DFT results

Task: estimate the r²SCAN result for a Ge dopant on an In site in Mg2AgInTe4 (I-42m, No. 121) (1 out of 4).
Answer: ΔE_sub 1.73 eV

Task: estimate the PBEsol result for Ca2Ga6SiGe (Amm2, No. 38).
Answer: average volume per atom 20.2 Å³ per atom

Q: What does r2SCAN+SOC give for the (110) surface of LaZnSi (I41md, No. 109) (4.5 Å thick)?
A: The D(E) averaged from about 0.2 eV below to about 0.2 eV above EF is 0.608 states/eV per atom.

Task: estimate the HISS result for a neutral vacant Ga site (site 1 of 2) in ordered In0.5Ga0.5N (Pc, No. 7) (32-atom supercell).
Answer: calculated max. energy gap near EF 0.990 eV, calculated E_gap (HOMO-LUMO) 0.990 eV, net spin magnetization integrated over the cell 3 μ_B and largest atomic spin magnetic moment 0.706 μ_B
In experiments on In0.5Ga0.5N (alloy, wurtzite, P63mc), the band gap is 1.75 eV (film, 295 K, optical absorption).

Task: estimate the r2SCAN+SOC result for the (110) surface of Sc3AgIn2 (P4/mmm, No. 123) (9.5 Å thick) (remark: doubtful).
Answer: D(E) averaged from about 0.2 eV below to about 0.2 eV above EF 0.877 states/eV per atom

Task: estimate the r2SCAN+SOC result for the (100) surface of Ba2MgF6 (I4/mmm, No. 139) (6.0 Å thick) (remark: doubtful: it includes the strain energy of another functional's geometry).
Answer: specific surface energy 0.68 J/m2

Task: estimate the r2SCAN-L result for a neutral Ca antisite on the Sn site in Ca4SnP (P4/mmm, No. 123) (24-atom supercell).
Answer: D(E) averaged from about 0.4 eV below to about 0.4 eV above EF 0.584 states/eV per atom

Task: estimate the rVV10 result for an ultrathin sheet of Bi2Se2Te (R3m, No. 160) (2 layers thick).
Answer: average electron effective mass 0.09 m_0

Q: What does r2SCAN+rVV10 give for neutral O in an interstitial position in V5P3N (P63/mcm, No. 193) (36-atom cell, μi = μi(pure element))?
A: The formation enthalpy is 2.15 eV.

Task: estimate the PBEsol result for the (001) surface of LaBiO4 (C2/c, No. 15) (4.1 Å thick).
Answer: specific surface energy 0.62 J/m2

Q: What does PET-OMAD-S (machine-learned potential) give for ordered TiIn0.5Al0.5 (P4/mmm, No. 123)?
A: The average volume per atom is 17.1 Å³ per atom.

Task: estimate the r²SCAN result for the (11-20) surface of CsLaTe2 (R3m) (4.7 Å film).
Answer: calculated band gap 2.71 eV